DFT results

Task: estimate the PBEsol+DMFT result for a Mn atom occupying a Cu lattice site (site 2 of 2) in Y2Cu2Te [P-6m2] (dopant: Mn, 5.56%).
Answer: maximum PM-phase persistent d-shell moment 3.031 μ_B and largest unscreened (instantaneous) d-shell local moment 3.280 μ_B

Task: estimate the WC result for Cu substituting for Au in Zr3Au2Al [Fd-3m] (1 in 8).
Answer: calculated energy of the lowest unoccupied state relative to the highest occupied state 0.000 eV

Q: What does MS-PBEl give for PbCdSn2S4 [C2/m]?
A: The harmonic mean of the directional hole effective masses is 0.224 m_e.

Q: What does DFT-HSE06 give for the (100) surface of In3PAs2 [I-4m2] (4.3 Å film)?
A: The ionization potential is 5.52 eV.

Task: estimate the MS1 result for Rh4Sn3As [Pm].
Answer: N(E) within ~0.4 eV of E_F 0.421 states/eV per atom

Task: estimate the DFT-HSE06 result for BaO8Cl2 [Fddd].
Answer: calculated largest energy gap near the Fermi level 8.049 eV and calculated energy of the lowest unoccupied state relative to the highest occupied state 8.049 eV

Task: estimate the SCAN result for a sheet of InSbSe3 [Cmc21] (1 layer).
Answer: calculated band-gap energy 0.64 eV
In experiments on bulk InSbSe3 (α, orthorhombic), the band gap is 1.1 eV.

Task: estimate the DFT-HSE06 result for a (010)-oriented Pb3CdSnTe5 surface [Cm] (9.0 Å slab).
Answer: ionization potential 5.10 eV

Task: estimate the DFT-PBEsol result for Sr2Mg2ZnAu3Ga4 [Cm].
Answer: N(E) within ~0.4 eV of E_F 0.363 states/eV per atom and energy relative to the composition-weighted average of SrMgZn2Ga2 and SrMgAu2Ga2 in their P-3m1 forms 0.672 meV atom⁻¹

Q: What does MACE-MPA-0+D3(BJ) (machine-learned potential) give for Ba3SrPBr5 [Imm2] (remark: doubtful: the cell and its end members may not have kept one structure)?
A: The energy relative to the composition-weighted average of Sr4PBr5 and Ba4PBr5 in their C2/m forms is -13.33 meV atom⁻¹.

Q: What does DFT-HSE06 give for a Ni atom occupying a S lattice site in gallium monosulfide (GaS) [R-3m] (1/14 substitution)?
A: The calculated largest energy gap near the Fermi level is 1.801 eV and the calculated energy of the lowest unoccupied state relative to the highest occupied state is 1.801 eV.
In experiments on GaS (3-layer polytype, R-3m), the band gap is 2.55 eV (film, room-temperature photoluminescence).

Task: estimate the r²SCAN+D3(BJ) result for neutral Cu at an interstitial site in Ga2Al4N3P3 [P3m1] (48-atom supercell, elemental reference states) (remark: doubtful).
Answer: E_form 2.24 eV

Q: What does DFT-PBEsol give for a neutral vacancy on the Mo sublattice (site 4 of 5) in NbWMo14 [P4/mmm] (32-atom supercell, elemental reference states)?
A: The E_form is 3.41 eV.

Q: What does DFT-PBEsol give for a (11-20)-oriented CoAuIn surface [P3m1] (4.4 Å slab)?
A: The average nearest-neighbor distance ⟨d_NN⟩ is 2.538 Å, the slab thickness between the outermost nuclei is 3.139 Å and the closest atom–atom distance is 2.280 Å.

Q: What does DFT-PBEsol give for a (10-10)-oriented Sc2AsTe surface [R-3m] (11.3 Å slab)?
A: The γ_surf is 1.42 J/m2.

Q: What does PET-MAD-S 1.6 (machine-learned potential) give for Tl5F3Br2 [C2/m]?
A: The lowest q = 0 optical phonon frequency ν_opt (minus sign if imaginary) is 19.39 cm⁻¹.

Task: estimate the vdW-DF-C09 result for a (010)-oriented RbGeF2Cl surface [P2_1/m] (18.0 Å slab).
Answer: E_vac − E_CBM 2.20 eV

Q: What does DFT-PBEsol give for a neutral Rb vacancy in Rb2TeO2F4 [I4/m] (36-atom cell)?
A: The net spin magnetic moment per cell is 1 μ_B and the largest on-site spin moment is 0.129 μ_B.

Q: What does revTPSS give for a nanosheet of SiAsS [P-1] (thickness of 2 layers)?
A: The harmonic mean of the directional hole effective masses is 2.037 m_e.

Task: estimate the DFT-r2SCAN result for ScPdGa [P-6m2].
Answer: N(E) within ~0.4 eV of E_F 0.575 states/eV per atom

Task: estimate the r²SCAN+D3(BJ)-ATM result for a neutral vacancy on the Sc sublattice in ScCu5 [F-43m] (48-atom cell, Cu-rich growth conditions) (remark: doubtful).
Answer: E_form 2.60 eV

Task: estimate the DFT-HSE06 result for a (11-20)-oriented PdCu2Sn2 surface [P-6m2] (4.4 Å slab).
Answer: calculated band-gap energy 0.00 eV

Q: What does DFT-r2SCAN give for K3NaFeCl6 [R-3c]?
A: The largest on-site spin moment is 3.625 μ_B.

Q: What does DFT-PBEsol give for a neutral vacancy on the Ga sublattice (next to 1 Ga and 3 P) in Ga3P2As [C2/m] (36 atoms/cell)?
A: The calculated energy of the lowest unoccupied state relative to the highest occupied state is 0.000 eV.

Q: What does r²SCAN+D3(BJ) give for ZrSn3S8 [P3m1]?
A: The unit-cell edge length a is 3.662 Å and the lattice parameter c is 23.79 Å.

Task: estimate the N12-SX result for a nanosheet of ordered W0.5Mo0.5S0.5Se1.5 (remark: doubtful).
Answer: ionization potential 5.79 eV

Q: What does SevenNet-0 (machine-learned potential) give for a Pb atom occupying a Mg lattice site in MgPt5P [P4/mmm] (1/4 substitution)?
A: The substitution energy E_sub is 2.10 eV.

Q: What does DFT-HSE06 give for SnGe2STe2 [Pm]?
A: The calculated largest energy gap near the Fermi level is 1.141 eV and the calculated energy of the lowest unoccupied state relative to the highest occupied state is 1.141 eV.

Task: estimate the MACE-MPA-0 (machine-learned potential) result for a (010)-oriented MgPtPd4 surface [Cmmm] (11.6 Å slab).
Answer: γ_surf 1.60 J/m2

Task: estimate the DFT-PBEsol result for a (10-10)-oriented MgCu5 surface [R32] (6.5 Å slab).
Answer: N(E) within ~0.2 eV of E_F 0.378 states/eV per atom

Task: estimate the PET-OMat-S (machine-learned potential) result for WRu2Zn [Fm-3m].
Answer: V/N 14.4 Å³ per atom

Q: What does DFT (LDA) give for a sheet of Ga2TeSe [P63mc] (2 layers) (remark: doubtful)?
A: The ionization potential is 5.69 eV.